DFT results

1. Ti4CN3 (R-3m): r²SCAN magnetic moment 0.0 Bohr magnetons per atom
2. V₅O₉ (P1): r2SCAN+U site magnetic moment (max.) 1.39 μB, magnetization 0.58 T, min(E_non-FM) − E_FM 8 meV per magnetic atom
3. SnVO4 (Cmmm), start: r²SCAN: G0W0@r2SCAN QP gap E_g from r2SCAN-based G0W0 1.46 eV, G0W0/r2SCAN lowest spin-allowed direct bandgap 1.57 eV, CBM exchange splitting ΔE_ex (G₀W₀/r²SCAN) 0.64 eV, VBM spin splitting from G0W0 with an r2SCAN starting point 1.58 eV
4. HfV2O6 (P42/mnm): r2SCAN+U modulus of elasticity in shear 116 GPa, elastic modulus (E) 300 GPa
5. Hf3Se4 (P63/m), (21-30) surface: r²SCAN electron work function 4.3 eV
6. Rh₂As (Fm-3m), (111) surface plane: r²SCAN surface energy per unit area 1.6 J m-2
7. MnGe₂ (I4/mcm): r²SCAN ρ 7.29 g/cm3, energy relative to competing phases 172 meV/atom, E_coh 3.59 eV/atom, Fermi-level density of states 0.46 per eV per atom
8. γ′-tetrairon mononitride: r2SCAN with spin-orbit coupling in second variation μ_orb of the most magnetic atom (r2SCAN) 0.052 μB
9. PtSi₃P₂ (P1): GW (G0W0@HSE06) theoretical E_g 1.2 eV
10. Y₃Al₅O₁₂ garnet, (100) surface plane: r²SCAN surface energy per unit area 1.8 J m-2
11. Ba₃In₄Bi₄ (Immm): r2SCAN+rVV10 V/N 35 Å³ per atom
12. Fe₈Co₂Si (C2/m): r²SCAN bulk modulus B 181 GPa
13. Ag₂MgGeO₄ (Pc): r²SCAN ρ 5.67 g/cm3, energy relative to competing phases 39 meV/atom, E_coh 4.32 eV/atom
14. NaCaAsO₄ (Pnma): r²SCAN formation enthalpy -2.3 eV/atom
15. AlSiS (R-3m): r²SCAN E_surf for the lowest-energy termination of the most easily formed face 0.03 J m-2
16. Co₃InC (Pm-3m), (111) surface plane: r²SCAN electron work function 4.8 eV
17. InGaSeS₂ (Cmc2₁): HSE06+D3 theoretical smallest valence-to-conduction band separation at the same k-point 2.63 eV, ρ 4.84 g/cm3, energy relative to competing phases -6 meV/atom
18. Hf₃Zr₂Ni₂ (C2/m), (10-1) surface plane, spin polarization neglected: r²SCAN surface energy per unit area 1.9 J m-2
19. Li2Mn3Si2O8 (P1), transition: Néel: HSE06 fit to orders mean-field Néel temperature T_N from HSE06 energy mapping 185 K, θ_CW (HSE06, fit to magnetic configurations) -158 K, HSE06 spin-wave bandwidth from exchange constants fitted to magnetic orderings 23 meV
20. In₂Bi (P6₃/mmc): r²SCAN ρ 8.38 g/cm3, energy relative to competing phases 85 meV/atom, E_coh 2.33 eV/atom, Fermi-level density of states 0.42 per eV per atom
21. NaIn₈ (I4/mmm), (001) surface plane: r²SCAN surface energy per unit area 0.4 J m-2
22. Cr3B2 (P4/mbm), no spin: r²SCAN modulus of elasticity in shear 220 GPa, elastic modulus (E) 538 GPa
23. iron sesquioxide (Fe₂O₃) (Ia-3): r2SCAN+U formation enthalpy -1.7 eV/atom; vs experimental value: Fe2O3 (R-3c): formation enthalpy = -823.5 kJ/mol (298 K, Kubaschewski thermochemical tables)
24. Au2ZnGa2 (P-3m1), (0001) surface: r²SCAN electron work function 4.6 eV
25. RbMgBO₃ (P2₁3): diffusion Monte Carlo on cohesion (with LDA's fixed nodes) atomisation energy per atom calculated with diffusion QMC 5.45 eV/atom
26. Sc₂GeN (P6₃/mmc): r2SCAN+rVV10, quasi-harmonic to first order mean linear thermal expansion coefficient at 300 K from r2SCAN 9.4 10⁻⁶/K, linear thermal expansivity α averaged from 300 K to 1000 K using the r2SCAN meta-GGA 10.5 10⁻⁶/K, Grüneisen γ (300 K, r²SCAN) 1.59, isochoric temperature derivative of pressure at 300 K from r2SCAN 3.67 MPa/K, axial thermal expansivity along a at T = 300 K from r²SCAN 11.3 10⁻⁶/K, r2SCAN lattice thermal expansion coefficient (1/b)(db/dT) at 300 K 11.3 10⁻⁶/K
27. α-zinc pyrovanadate: r²SCAN bulk modulus B 62 GPa; vs experimental value: bulk modulus = 58 GPa (powder, synchrotron XRD under pressure)
28. CuMgInTe₃ (Cm): r2SCAN+rVV10 magnetic moment 0.0 Bohr magnetons per atom
29. LuMnSn₂ (Pbam), double counting: fixed, kelvin: 600: PBEsol+DMFT at 600 K with a fixed double counting, paramagnetic DMFT gap in the paramagnetic phase 0.0 eV, maximum persistent local magnetic moment along one axis in the paramagnetic state (DMFT) 3.24 μB, largest instantaneous local magnetic moment along one axis from DMFT 3.46 μB
30. Na₂PdSe₂ (Cmc2₁), (010) surface plane: r2SCAN+rVV10 surface energy per unit area 0.6 J m-2
31. Cd2Ge2As3P (C2), start: r²SCAN, carriers: electrons: G0W0@r2SCAN, with spin-orbit coupling where it matters, averaged at 300 K average electron effective mass m_e* from G0W0 0.06 m_e
32. PrPdBi (F-43m): r²SCAN formation enthalpy -1.1 eV/atom